When AcInOSe2 (P4/nmm) is calculated with r2SCAN meta-GGA, the calculated direct gap Eg,dir is 1.276 eV.

When ordered AlP0.5As0.5 (R3m) is calculated with GW (G₀W₀@r²SCAN), the calculated direct gap Eg,dir is 3.160 eV.

We ran HSE06 hybrid DFT on In3PAs2 (Imm2) ((001) plane strained biaxially by +0.8%) and found that its calculated direct gap Eg,dir is 0.600 eV. Experiment gives unstrained In3PAs2 (alloy, F-43m) a band gap of 0.7 eV (0 K, transmission edge and photoluminescence).

When 1T-HfSe2 (P-3m1) (+1.5% uniaxial strain along [0001]) is calculated with optB88-vdW, the calculated direct gap Eg,dir is 1.435 eV. As measured, unstrained HfSe2 (1T, P-3m1) has a smallest direct gap of 2.02 eV (reflectivity).

We ran GGA-PBEsol on SrIn2CdCl6 (R3) and found that its calculated direct gap Eg,dir is 3.268 eV.

We ran HSE06+D3(BJ) on C22H15I2O6P (P1) and found that its calculated direct gap Eg,dir is 3.692 eV.

When 1T-hafnium disulfide (P-3m1) is calculated with vdW-DF-C09, the calculated direct gap Eg,dir is 1.695 eV.

When Mg3Pb5S8 (R3m) (fixed Mg3Cd5S8 cell) is calculated with HSE06 hybrid DFT, the calculated direct gap Eg,dir is 0.970 eV.